- Fe8Al3(10-11) surface in R-3m, rhombohedral, 10.3 Å film: DFT (r2SCAN) work function Φ 4.1 eV
- CaY2SnN in P4/mmm, tetragonal, neutral tin interstitial, 30-atom cell, from the pure elements: hybrid DFT (HSE06) (remark: doubtful: it includes the strain energy of another functional's geometry) formation energy E_f 1.9 eV
- orthorhombic MnCoGe(001) surface, 14.0 Å film: DFT (r2SCAN) work function Φ 4.5 eV
- Be3CdZn3S7 in R3m, neutral Zn vacancy (site 2 of 3), 42-atom cell, from the pure elements: BEEF-vdW (remark: doubtful: it includes the strain energy of another functional's geometry) formation energy E_f 3.6 eV
- Cs4TeHI in I4mm: DFT (PBEsol) Voigt–Reuss–Hill shear modulus 5.13 GPa, E_Hill 13.30 GPa, c11 18.41 GPa, c12 3.82 GPa, c13 8.87 GPa
- Hf6MnSn2 in P-62m, Ga substituting for Sn, 1 in 6: TM (remark: doubtful: it includes the strain energy of another functional's geometry) ΔE_sub 0.1 eV
- BaCu2GeS4 in P3_121, trigonal, neutral hydrogen in an interstitial position, 24-atom cell: BEEF-vdW net spin magnetic moment per cell 0.918 μ_B, maximum site-projected spin moment 0.170 μ_B
- LaZrN2 in R-3m, rhombohedral: DFT (r2SCAN) density of states within about 0.4 eV of the Fermi energy 0.272 states/eV per atom
- CsGaSe2(001) surface in C2/c, monoclinic, 11.3 Å film: DFT (PBEsol) surface energy γ 0.4 J/m^2
- Pb2TiNbO6 in P4/mmm, tetragonal, antimony on the lead site, 1 in 8: OFR2 density of states within about 0.4 eV of the Fermi energy 0.333 states/eV per atom
- Cd5ZnS2Se4 in P31m, trigonal: MACE-MPA-0 (machine-learned potential) (remark: without LO-TO splitting) highest phonon wavenumber at q = 0 (without LO–TO splitting) 252 1/cm
- YbAl3B4O12 in R32, rhombohedral: DFT (r2SCAN) unit-cell parameter a 9.258 Å, c-axis length 7.171 Å; vs expt.: a = 9.251, c = 7.189 Å (diffraction)
- Sc2MoSi2 in P4/mbm, Lu substituting for Sc, 1 in 12: DFT (r2SCAN) unit-cell parameter a 6.695 Å, c-axis length 3.856 Å, average of the 6 shortest interatomic distances from the doping site 2.809 Å, atomic volume change ΔΩ/Ω_0 0.710 %
- In3Ga2N5 in Cm, S substituting for N (site 2 of 5), 1 in 15: DFT (PBEsol) theoretical HOMO-LUMO gap 0.000 eV
- Rh3Cu(11-20) surface in P-6m2, hexagonal, 6.7 Å film: DFT (r2SCAN) density of states within about 0.2 eV of the Fermi energy 1.699 states/eV per atom
- Sb4STe5 in C2/m, sheet, 1 layer: HSE06+D3 ionization potential 5.1 eV